Q: What does DFT-PBEsol give for Zr₂CO [P4/mmm]?
A: The mean atomic volume is 12.2 Å³ per atom.

Task: estimate the r²SCAN+D3(BJ) result for α-bismuth(III) selenide (uniaxially strained by +1.2% along [112̄0]).
Answer: mean atomic volume 29.1 Å³ per atom
In experiments on unstrained Bi2Se3 (R-3m), the volume is 28.38 Å³/atom (diffraction).

Task: estimate the LAK result for AlB2N3 [I-4m2].
Answer: mean atomic volume 7.4 Å³ per atom

Task: estimate the BEEF-vdW result for TiTa₂C₂ [Immm].
Answer: mean atomic volume 12.8 Å³ per atom

Task: estimate the HSE12s result for silicon [Ia3̄].
Answer: mean atomic volume 18.0 Å³ per atom
As measured, it has a volume of 18.26 Å³/atom (diffraction).

Q: What does PET-OMat-S (machine-learned potential) give for Sc₄TiVNi₆ [C2/m]?
A: The mean atomic volume is 15.0 Å³ per atom.

Q: What does DFT-r2SCAN give for RhSn₂ [Fm3̄m]?
A: The mean atomic volume is 21.3 Å³ per atom.
Experiment gives RhSn2 (I4/mcm) a volume of 19.37 Å³/atom (diffraction).

Q: What does DFT-r2SCAN give for Cs₂KRbCa₄Sb₄ [I4mm] (uniaxially strained by -1% along [100])?
A: The mean atomic volume is 41.8 Å³ per atom.

Task: estimate the PET-OMat-S (machine-learned potential) result for Al₃BP₃As [Pmm2] ((001) in-plane biaxial strain of +1%).
Answer: mean atomic volume 19.1 Å³ per atom

Task: estimate the HSE06+D3(BJ) result for In₂IBr [P1̄] (remark: doubtful: it relaxed to a cell whose proportions differ from the given one's by over 8%).
Answer: mean atomic volume 37.4 Å³ per atom

Q: What does DFT-r2SCAN give for BePd₂ [I4/mmm]?
A: The mean atomic volume is 12.4 Å³ per atom.

Task: estimate the r²SCAN-L result for YbAg₂Si₂ [Fmmm].
Answer: mean atomic volume 18.9 Å³ per atom